Simulation summary

r2SCAN predicts that BaHfF6 [R-3m] has a density ρ of 5.784 g cm⁻³, an average nearest-neighbor distance of 2.097 angstrom, a unit-cell parameter a of 7.537 angstrom, a c of 7.525 angstrom and a mean Hf-site bond distance (CN = 6) of 2.000 angstrom.
r2SCAN gives magnesium cyanamide (MgCN2) [P6_3/mmc] a mean atomic volume of 11 Å^3/atom.
MS2 predicts that NbZn2Al [P4/mmm] (remark: doubtful: it includes the strain energy of another functional's geometry) has a ΔEf of -0.3 eV per atom.
PET-MAD-S 1.6 (machine-learned potential) gives Zr3TaV4Ge4 [I4mm] a lowest ω_opt(Γ) (< 0 if imaginary) of 87.35 cm⁻¹.
r2SCAN predicts that Ba2SrCaSb2 [P-4m2] has a density ρ of 4.574 g cm⁻³, an average nearest-neighbor distance of 3.448 angstrom, a unit-cell parameter a of 5.071 angstrom, a c of 9.116 angstrom and a mean Sr-site bond distance (CN = 8) of 3.476 angstrom.
r2SCAN predicts that Ba4SrAu2O8 [I4/mmm] has a mean atomic volume of 17 Å^3/atom.
PBEsol gives AlTiPt6 [P4/mmm] an elastic tensor component C33 of 378.1 GPa, an elastic tensor component C44 of 129.5 GPa, a νH of 0.310, an isotropic aggregate VP of 4.826 km s⁻¹, a polycrystalline transverse sound velocity of 2.531 km s⁻¹ and a Debye temperature ΘD from the average sound velocity of 344.3 K.
RPA@r2SCAN predicts that Li3IrO4 [Cmmm] (remark: not the ground state) has a ΔEf of -1.6 eV per atom.
PBEsol gives CaPdNiP2 [I-4m2] a mean atomic volume of 15 Å^3/atom.
HSE06 predicts that ordered Ga0.6In0.4Bi [I-4m2] (+2.4% isotropic strain within the (100) plane) has a near-Fermi-level density of states (DOS, window half-width ≈ 0.2 eV) of 0.059 states/eV per atom, a strain energy per atom of 9.184 meV atom⁻¹ and a mean biaxial stress (tension positive) of 1.726 GPa.
PBEsol+SOC predicts that Mg3Pt2Ag [P4/mmm] has a near-Fermi-level density of states (DOS, window half-width ≈ 0.2 eV) of 0.269 states/eV per atom.
r2SCAN predicts that orthorhombic platinum silicide [Pnma] (-1.5% isotropic strain within the (100) plane) has a mean atomic volume of 15 Å^3/atom. Experimentally, unstrained PtSi (Pnma) has a volume of 14.95 Å³/atom (diffraction).
PBEsol+DMFT predicts that MgV3N [Pm-3m] has a largest long-lived d-shell local moment in the paramagnetic state of 0.574 Bohr magnetons, a largest instantaneous d-shell magnetic moment of 2.007 Bohr magnetons and a m*/m_band of 1.585.
r2SCAN predicts that KRb3Br3ClF4 [Amm2] has a mean shortest distance from Br to any other atom of 2.328 angstrom.
PBEsol gives ScCu4ZnAl2 [P4/mmm] a mean atomic volume of 14 Å^3/atom.
SevenNet-l3i5 (machine-learned potential) gives InGa2AlSb4 [P-42m] a ΔEf of -0.1 eV per atom.